Simulation summary

We ran PBEsol on In2GaP2As (P3m1) and found that its volume is 25.0 Å³/atom.
When Ta2O5 (Pmm2) is calculated with PBEsol, the volume is 12.4 Å³/atom. When Ta2O5 (Pmmm) is measured, the volume is 12.73 Å³/atom (diffraction).
When Sr₃Rh₂O₇ (I4/mmm, #139) is calculated with PBEsol, the volume is 12.8 Å³/atom.
When orthorhombic LaScO3 (Pnma) is calculated with PBEsol, the volume is 13.1 Å³/atom. As measured, it has a volume of 13.31 Å³/atom (diffraction).
We ran MACE-MPA-0 (machine-learned potential) on Pd2NiPtGe4 (Pm) and found that its volume is 15.9 Å³/atom.
When IrCo3GeSi3 (R3) (at 10 GPa) is calculated with PBEsol, the volume is 11.2 Å³/atom.
We ran GFN1-xTB (tight binding) on Ga₄Al₄P₇As (P3m1, #156) and found that its volume is 22.0 Å³/atom.
When C40 WSi₂ ((0001)-plane biaxial strain: -3.6%) is calculated with PET-OMat-S (machine-learned potential), the volume is 13.1 Å³/atom. When unstrained WSi2 (I4/mmm) is measured, the volume is 13.48 Å³/atom (diffraction).
We ran PBEsol on HfZrO4 (R-3m) (at 2 GPa) and found that its volume is 10.7 Å³/atom.
We ran PBEsol on ZrTa₂ (I4/mmm, #139) ([001] axis strained uniaxially by -3%) and found that its volume is 19.0 Å³/atom.
When SrInVO₄ (I4mm, #107) (at p = 5 GPa) is calculated with MACE-MPA-0 (machine-learned potential), the volume is 13.1 Å³/atom.
When bcc Ag is calculated with PBE, the volume is 18.0 Å³/atom. In the lab, Ag (Fm-3m) shows a volume of 17.05 Å³/atom (293 K, diffraction).